Computed values

According to r²SCAN, ZrGeO4 (space group Cmmm) (at 2 GPa) has a volume per atom of 11 A^3/atom. In the lab, ZrGeO4 (I41/a) at ambient pressure shows a volume of 10.41 Å³/atom (diffraction).